{"compound": "ordered Sn2.5Ge0.5C2", "space_group": "R3m", "system": "pressure: 15 GPa", "method": "MACE-MPA-0 (machine-learned potential)", "volume [Å³ per atom]": 16.6}
{"compound": "La2O2Te", "space_group": "I4/mmm", "method": "DFT (LDA)", "calculated band gap [eV]": 1.93}
{"compound": "Sn2ZrTiO6", "space_group": "Pmm2", "system": "on the lattice of Pb2ZrTiO6", "method": "DFT-HSE06", "calculated smallest direct gap [eV]": 2.692}
{"compound": "Ti2Pd3", "space_group": "Cmcm", "method": "DFT-r2SCAN", "volume [Å³ per atom]": 15.5, "observed": "volume 15.33 Å³/atom (diffraction)"}